Computed values

Cu2CdSnO4 [P-3m1, No. 164]
functional: PBEsol
cell volume per atom: 14.5 A^3/atom

YScInN3 [P3m1, No. 156]
functional: PBE
C33: 325.8 GPa
C44: 79.08 GPa
ν_VRH: 0.262
v_L (polycrystal): 6.956 km s⁻¹
aggregate shear-wave velocity V_S: 3.949 km s⁻¹
Debye temperature from elastic wave velocities: 554.7 K

CrCuHgZn [P4mm, No. 99], at a pressure of 8 GPa
functional: PBEsol
a: 2.961 Å
lattice constant c: 6.396 Å
crystal density: 11.30 g/cm^3
average distance from each atom to its closest neighbor: 2.560 Å
avg. NN distance at the Cu site (9 neighbors): 2.619 Å

hcp Y [P63/mmc]
functional: PBE
density of states N(E) averaged over approximately E_F ± 0.2 eV: 1.990 states/eV per atom
average Fermi velocity: 2.569 10⁵ m/s

MnP-type NiGe, +2% (001) biaxial strain
functional: PBE
a: 5.509 Å
unit-cell edge length b: 3.548 Å
lattice constant c: 5.728 Å
crystal density: 7.792 g/cm^3
average distance from each atom to its closest neighbor: 2.369 Å
shortest bond length from Ni to its first coordination sphere: 2.369 Å
experimental value: NiGe (Pnma): a = 5.381, b = 3.428, c = 5.811 Å (on the paper's own axes)

zincblende HgSe [F-43m, No. 216]
functional: PBEsol
remark: without LO-TO splitting
highest Γ-point phonon frequency: 123 cm-1
experimental value: highest zone-centre phonon 133 cm⁻¹ (90 K, Raman scattering)

alpha-Zn3P2 [P42/nmc, No. 137], -1% (001) biaxial strain
functional: LDA
computed smallest direct gap: 0.302 eV
experimental value: unstrained Zn3P2 (P42/nmc): band gap 1.5 eV

Cu6SeS5 [Cm, No. 8]
functional: PET-OMat-S (machine-learned potential)
bulk modulus K: 78 GPa

PbSnO2 [P4mm, No. 99]
functional: rev-vdW-DF2
lowest optical-branch frequency at the BZ center (negative for an imaginary mode): 97.71 cm-1

Mg2TiSiO6 [R-3, No. 148], R-3 atomic arrangement with 100% mixed pairs
functional: r2SCAN
ΔH_f: -3.11 eV atom⁻¹

MgSnSeTe [Ima2, No. 46]
functional: HSE06@PBE
computed smallest direct gap: 0.634 eV

willemite-II Si3N4 [I-43d], +2% uniaxial strain along [111], other dimensions held
functional: PBEsol
remark: without LO-TO splitting
highest Γ-point phonon frequency: 901 cm-1
experimental value: unstrained Si3N4 (beta, P63/m): highest zone-centre phonon 1045 cm⁻¹ (ceramic, 300 K, micro-Raman)

ordered Mo0.5W0.5O3 [P4/mmm, No. 123], +0.5% (001) biaxial strain
functional: PBEsol
remark: without LO-TO splitting
highest Γ-point phonon frequency: 967 cm-1

ordered GeS0.75Se0.25 [R-3m, No. 166]
functional: PET-MAD-S 1.6 (machine-learned potential)
lowest optical-branch frequency at the BZ center (negative for an imaginary mode): -135.7 cm-1

CrFeB2 [Pmc21, No. 26]
functional: r2SCAN
density of states N(E) averaged over approximately E_F ± 0.2 eV: 0.323 states/eV per atom
spin polarization near the Fermi level: 22.77 %
highest spin magnetic moment among all atomic sites: 2.164 μB

NiPd5Br2, two-dimensional (2D) nanosheet
functional: PBE
computed VBM–CBM gap: 0.00 eV